Computed values

Mg<sub>2</sub>CdZn<sub>3</sub>Se<sub>6</sub> (space group #156) | DFT-PBEsol | cell volume per atom 24.5 A^3/atom
PbZnSe<sub>2</sub> (space group #186) | DFT-r2SCAN | cell volume per atom 29.9 A^3/atom
HgTe (space group #154), +2% biaxial strain in the (11-20) plane | AM05 (remark: doubtful: it relaxed to a cell whose proportions differ from the given one's by over 8%) | cell volume per atom 29.1 A^3/atom [experimental value: unstrained HgTe (F-43m): volume = 33.50 Å³/atom (diffraction)]
Ga<sub>4</sub>PAsSb<sub>2</sub> (space group #25), +1.5% uniaxial strain along [010] | AM05 | cell volume per atom 25.6 A^3/atom
Cd4TaNbN6 (space group C2) | DFT-r2SCAN | cell volume per atom 14.7 A^3/atom
CaGa<sub>2</sub>SiN<sub>4</sub> (space group #121), at 3 GPa | r2SCAN-L | cell volume per atom 11.5 A^3/atom
Li<sub>5</sub>AlO<sub>4</sub> (space group #10) | WC | cell volume per atom 8.0 A^3/atom [experimental value: Li5AlO4 (Pmmn): volume = 9.35 Å³/atom (diffraction)]
Cu<sub>2</sub>SnCl<sub>6</sub> (space group #146) | r2SCAN+D3(BJ) | cell volume per atom 22.9 A^3/atom
Rh<sub>3</sub>NiAl<sub>4</sub> (space group #123) | DFT-HSE06 | cell volume per atom 12.8 A^3/atom
Ni<sub>2</sub>AuSi (space group #123) | OFR2 | cell volume per atom 12.3 A^3/atom
LaPtP (space group #109) | DFT-HSE06 | cell volume per atom 21.0 A^3/atom
MgZrO<sub>3</sub> (space group #161) | DFT (LDA) | cell volume per atom 11.1 A^3/atom
PbCaS2 (space group R-3m) | PBEsol+D3 | cell volume per atom 24.1 A^3/atom
CaAuSi<sub>3</sub> (space group #107) | PET-MAD-S 1.6 (machine-learned potential) | cell volume per atom 18.4 A^3/atom
zinc-blende ZnSe (space group #216), +3% uniaxial strain along [110] | Stillinger-Weber (force field) | cell volume per atom 23.0 A^3/atom [experimental value: unstrained ZnSe (F-43m): volume = 22.55 Å³/atom (diffraction)]
Sr<sub>3</sub>GeO (space group #74) | DFT-HSE06 | cell volume per atom 25.8 A^3/atom [experimental value: Sr3GeO (Pnma): volume = 25.73 Å³/atom (diffraction)]
Sc<sub>2</sub>InAl<sub>3</sub>N<sub>6</sub> (space group #164) | GAM | cell volume per atom 10.3 A^3/atom
Pb3Sn3S4Se2 (space group P3m1) | PET-OMat-S (machine-learned potential) | cell volume per atom 27.0 A^3/atom
WPt (space group #51) | EAM (force field) | cell volume per atom 16.8 A^3/atom
Si3C (space group C2/m), -0.75% biaxial strain in the (001) plane | DFT-PBEsol | cell volume per atom 14.5 A^3/atom
VCrB<sub>2</sub> (space group #38) | optB86b-vdW | cell volume per atom 8.6 A^3/atom
Rb2NaMgF6 (space group Fm-3m) | PET-MAD-S 1.6 (machine-learned potential) | cell volume per atom 15.1 A^3/atom
In6As5N (space group P31m), +1% biaxial strain in the (10-10) plane | DFT-r2SCAN | cell volume per atom 26.1 A^3/atom
Cs2BaSrAsSb (space group Pmm2) | DFT-PBEsol | cell volume per atom 45.0 A^3/atom